Calculated properties

As measured, bulk SiO2 (P42/mnm) has an optical gap of 8.75 eV (single crystal, 290 K, optical absorption threshold).
Task: estimate the HSEsol result for the (0001) surface of alpha-quartz SiO2 (P3121) (9.1 Å film).
Answer: theoretical smallest direct gap 5.373 eV

Task: estimate the HSE06@PBE result for the Pb2Bi2Te5(010) surface (Cm) (9.5 Å film) (remark: doubtful: the step to a band edge, which was taken from another method's bands, may not hold here).
Answer: theoretical smallest direct gap 0.882 eV

In experiments on AlN (F-43m), the smallest direct gap is 5.93 eV (film, spectroscopic ellipsometry).
Task: estimate the PBE0@PBE result for the (110) surface of AlN (Fm-3m) (5.7 Å film).
Answer: theoretical smallest direct gap 2.751 eV

Task: estimate the BLYP result for a free-standing 2D crystal of Ge4H.
Answer: theoretical smallest direct gap 0.431 eV

Task: estimate the PBEsol result for the rubidium sulfide(010) surface (Pnma) (10.1 Å film).
Answer: theoretical smallest direct gap 1.640 eV

Measurements on bulk KI (rocksalt, Fm-3m) find a band gap of 6.0 eV.
Q: What does HSEsol give for the CsCl-type potassium iodide(110) surface (15.4 Å film)?
A: The theoretical smallest direct gap is 3.928 eV.

When bulk HfSe2 (1T, P-3m1) is measured, the smallest direct gap is 2.02 eV (reflectivity).
Q: What does PBE0@PBE give for a free-standing 2D crystal of 1T-hafnium diselenide (4 layers)?
A: The theoretical smallest direct gap is 2.995 eV.

Task: estimate the r2SCAN+D3(BJ) result for Bi3SbTe6 (Cm).
Answer: theoretical smallest direct gap 0.351 eV

Q: What does HSE06@PBE give for a free-standing 2D crystal of AuAlSe2 (Pmn21) (4 layers)?
A: The theoretical smallest direct gap is 1.053 eV.

Q: What does PBE0@PBE give for platinum dioxide (P63mc)?
A: The theoretical smallest direct gap is 4.218 eV.

Task: estimate the HSE06@PBE result for Al2CS (R3m).
Answer: theoretical smallest direct gap 2.768 eV

Task: estimate the HSE06@PBE result for a free-standing 2D crystal of thallium fluoride-I (2 layers).
Answer: theoretical smallest direct gap 4.239 eV

Experiment gives bulk GaN (wurtzite, P63mc) a band gap of 3.4 eV (optical).
Task: estimate the HSE06@PBE result for the (11-20) surface of GaN (R-3m) (9.4 Å film).
Answer: theoretical smallest direct gap 1.378 eV

In the lab, Bi2Se3 (tetradymite-type, 6 quintuple layers, R-3m) shows an optical gap of 0.5 eV (few layers, film, 6 layers, optical absorption).
Task: estimate the HSE06 result for a free-standing 2D crystal of rhombohedral bismuth selenide (R-3m) (3 layers).
Answer: theoretical smallest direct gap 0.790 eV

Experimentally, bulk Sn (α (gray tin), Fd-3m) has a band gap of 0.0 eV (zero-gap).
Task: estimate the LDA result for the (110) surface of α-Sn (Fd-3m) (4.6 Å film, hydrogen-capped).
Answer: theoretical smallest direct gap 1.890 eV

Q: What does HSEsol give for a free-standing 2D crystal of 1T-Sc2CCl2 (3 layers)?
A: The theoretical smallest direct gap is 1.976 eV.

Task: estimate the PBE result for the Ba2Bi2O2Se3(010) surface (C2/m) (8.3 Å film).
Answer: theoretical smallest direct gap 1.579 eV

Task: estimate the PBEsol result for the Ge6SiC(11-20) surface (P3m1) (9.5 Å film) (remark: doubtful: the gap is so narrow that the bands may be crossed or inverted).
Answer: theoretical smallest direct gap 0.101 eV

Task: estimate the r2SCAN+D3(BJ) result for Sb2Se2Te (R3m).
Answer: theoretical smallest direct gap 0.303 eV

Q: What does revPBE give for the ordered Ga0.8Al0.2P(100) surface (Imm2) (5.8 Å film)?
A: The theoretical smallest direct gap is 0.854 eV.

Task: estimate the HSE06 result for the Sr2HfSnO6(100) surface (I4/m) (5.8 Å film).
Answer: theoretical smallest direct gap 4.416 eV

Experiment gives Bi2Te2Se (R-3m) a band gap of 0.3 eV (n-type).
Q: What does LDA give for a free-standing 2D crystal of Bi2Te2Se (R-3m) (3 layers)?
A: The theoretical smallest direct gap is 0.380 eV.

Q: What does PBE0@PBE give for a free-standing 2D crystal of InGaSSe (R3m) (2 layers)?
A: The theoretical smallest direct gap is 2.612 eV.

Q: What does vdW-DF give for a (11-20) thin film of ordered Ga0.5Al0.5P (about 8 Å thick ({110} on the underlying cubic axes), with N for the outermost P)?
A: The theoretical smallest direct gap is 0.218 eV.